{"formula": "Co-Ga compound CoGa3", "sg": "P4_2/mnm", "xc": "TPSS", "remark": "doubtful: it includes the strain energy of another functional's geometry", "formation energy [eV per atom]": -0.29, "observed": "formation enthalpy = -118 kJ/mol (give or take 0.023, by high-temperature direct synthesis calorimetry)"}
{"formula": "yttrium scandium aluminum nitride (YSc2Al3N6)", "sg": "Amm2", "xc": "PET-OMAD-S+D3(BJ) (machine-learned potential)", "formation energy [eV per atom]": -1.58}
{"formula": "rubidium manganese iron fluoride (Rb3Mn2FeF9)", "sg": "P6_3/mmc", "xc": "PBE+U", "formation energy [eV per atom]": -2.94}
{"formula": "lead mercury sulfide (PbHgS2)", "sg": "P3m1", "xc": "GGA-PBEsol", "formation energy [eV per atom]": -0.30}